Simulation summary

Q: What does vdW-DF-cx give for CaMg4Au2 in P42/mnm?
A: The density of states N(E) averaged over approximately E_F ± 0.4 eV is 0.414 states/eV per atom.

Q: What does mBEEF give for a neutral Al vacancy in YbAl2Si2 in P-3m1 (30-atom cell) (remark: doubtful)?
A: The density of states N(E) averaged over approximately E_F ± 0.4 eV is 0.266 states/eV per atom.

Task: estimate the r2SCAN+rVV10 result for a neutral titanium-on-aluminum antisite in orthorhombic TiCoAl in Cmcm (supercell size: 36 atoms).
Answer: density of states N(E) averaged over approximately E_F ± 0.4 eV 0.750 states/eV per atom

Task: estimate the HSE result for carbon-site germanium (site 6 of 7) in rhombohedral V2Nb3Ta2C7 in R3m (doped with 14.3% germanium).
Answer: density of states N(E) averaged over approximately E_F ± 0.4 eV 0.356 states/eV per atom

Task: estimate the r2SCAN+rVV10 result for Ge substituting for Sn in SnZnCrSe4 in Imma (1 in 4).
Answer: density of states N(E) averaged over approximately E_F ± 0.4 eV 0.302 states/eV per atom, spin polarization P close to the Fermi level 33.73 %, net magnetic moment of the simulation cell (spin only) 11.5 μ_B and largest local spin magnetic moment μ_spin 3.111 μ_B

Task: estimate the GGA-PBEsol result for sulfur-site carbon (next to 2 Cu and 2 Ge) in orthorhombic Cu2GeS3 in Imm2 (1 out of 15).
Answer: density of states N(E) averaged over approximately E_F ± 0.4 eV 0.291 states/eV per atom

Task: estimate the HSE result for Y substituting for In in Ni3In in P63/mmc (1 in 6).
Answer: density of states N(E) averaged over approximately E_F ± 0.4 eV 0.367 states/eV per atom, net magnetic moment of the simulation cell (spin only) 10.08 μ_B and largest local spin magnetic moment μ_spin 0.720 μ_B

Q: What does r2SCAN+rVV10 give for a neutral vacancy on the nickel sublattice in tetragonal SrPtNiGa2 in P4/nmm (supercell size: 30 atoms)?
A: The density of states N(E) averaged over approximately E_F ± 0.4 eV is 0.474 states/eV per atom.

Q: What does GGA-PBEsol give for carbon-site silicon (site 2 of 2) in trigonal Nb4WC2N3 in P3m1 (doped with 12.5% silicon)?
A: The density of states N(E) averaged over approximately E_F ± 0.4 eV is 0.378 states/eV per atom.

Task: estimate the r²SCAN result for orthorhombic CaIn2SnBi2 in Pmc2_1.
Answer: density of states N(E) averaged over approximately E_F ± 0.4 eV 0.423 states/eV per atom

Q: What does rVV10 give for monoclinic Nb3WV2C6 in Pm?
A: The density of states N(E) averaged over approximately E_F ± 0.4 eV is 0.461 states/eV per atom.

Task: estimate the r2SCAN+rVV10 result for MgV2O4 in I41/amd (remark: doubtful: the run may have ended in a false, metastable or unconverged electronic or spin state).
Answer: density of states N(E) averaged over approximately E_F ± 0.4 eV 0.451 states/eV per atom and largest local spin magnetic moment μ_spin 1.556 μ_B
Experiment gives MgV2O4 (I41/amd) an ordered moment of 0.7 μB (for V, neutron diffraction).

Task: estimate the r2SCAN+SOC result for niobium-site tantalum (6-fold site) in tetragonal Nb3Si2 in P4/mbm (1 out of 18).
Answer: density of states N(E) averaged over approximately E_F ± 0.4 eV 0.539 states/eV per atom

Task: estimate the r²SCAN result for nickel-site iron in tetragonal Ti2MnIr2NiAl2 in P-4m2 (1 out of 4).
Answer: density of states N(E) averaged over approximately E_F ± 0.4 eV 0.404 states/eV per atom

Task: estimate the v2-sregTM result for monoclinic WV2MoSe8 in Cm.
Answer: density of states N(E) averaged over approximately E_F ± 0.4 eV 0.417 states/eV per atom

Q: What does HSE give for Zn2GaMg in P-1?
A: The density of states N(E) averaged over approximately E_F ± 0.4 eV is 0.294 states/eV per atom.

Q: What does GGA-PBEsol give for tetragonal Ti3Co5B2 in P4/mbm?
A: The density of states N(E) averaged over approximately E_F ± 0.4 eV is 0.672 states/eV per atom.

Task: estimate the r2SCAN+rVV10 result for neutral argon in an interstitial position in tetragonal Rh2CoAl4 in P4/mmm (supercell size: 28 atoms).
Answer: density of states N(E) averaged over approximately E_F ± 0.4 eV 0.344 states/eV per atom

Task: estimate the optPBE-vdW result for a neutral niobium-on-gold antisite in tetragonal Nb2VAu2 in I4/mmm (supercell size: 25 atoms).
Answer: density of states N(E) averaged over approximately E_F ± 0.4 eV 0.836 states/eV per atom

Q: What does r²SCAN give for a neutral vacancy on the platinum sublattice (site 3 of 4) in tetragonal Pt9AlSn2 in P4/mmm (supercell size: 24 atoms)?
A: The density of states N(E) averaged over approximately E_F ± 0.4 eV is 0.428 states/eV per atom.

Q: What does WC give for titanium-site zirconium in hexagonal Ti2Nb2GaC3 in P6_3/mmc (doped with 25% zirconium)?
A: The density of states N(E) averaged over approximately E_F ± 0.4 eV is 0.454 states/eV per atom.

Q: What does HSE give for trigonal Au4AgCu2Sn5 in P3m1?
A: The density of states N(E) averaged over approximately E_F ± 0.4 eV is 0.323 states/eV per atom.

Q: What does LDA give for aluminum-site tin in rhombohedral Ca2MgAl3 in R-3m (1 out of 24)?
A: The density of states N(E) averaged over approximately E_F ± 0.4 eV is 0.542 states/eV per atom.

Q: What does HISS give for a neutral Ag vacancy (site 3 of 3) in Ag3Al5 in P4mm (32-atom cell)?
A: The density of states N(E) averaged over approximately E_F ± 0.4 eV is 0.248 states/eV per atom.